SnSi2C3 [Cmc21] was studied in PET-OMAD-S (machine-learned potential) (remark: without LO-TO splitting), where its highest optical phonon frequency at Γ equals 807 cm-1.
Within PET-OMat-S+D3(BJ) (machine-learned potential), ordered AlSe₀.₆₂₅S₀.₃₇₅ [P3m1, trigonal] (remark: without LO-TO splitting) is found to have a highest optical phonon frequency at Γ of 472 cm-1.
alpha-calcium difluoride (+0.5% (111) biaxial strain) was studied in r2SCAN (remark: without LO-TO splitting), where its highest optical phonon frequency at Γ equals 325 cm-1. Measurements on unstrained CaF2 (fluorite, Fm-3m) find a highest zone-centre phonon of 320 cm⁻¹ (Raman spectroscopy).
sodium indium selenide (NaInSe₂) [R3̄m, rhombohedral] was studied in PET-OMat-S+D3(BJ) (machine-learned potential) (remark: without LO-TO splitting), where its highest optical phonon frequency at Γ equals 205 cm-1.